Calculated properties

[DFT (r2SCAN)] LuB2C2 in P4/mbm, No. 127: bulk modulus B = 193 GPa
[DFT (r2SCAN)] Ru6ThLaB4 in P6/mmm, No. 191: bulk modulus B = 232 GPa
[SevenNet-l3i5 (machine-learned potential)] cubic perovskite cesium calcium fluoride in Pm-3m, No. 221: bulk modulus B = 45 GPa; vs expt.: bulk modulus 50.9 GPa (from measured elastic constants)
[PET-MAD-S 1.6 (machine-learned potential)] Ag3CuBr4 in P-43m, No. 215: bulk modulus B = 35 GPa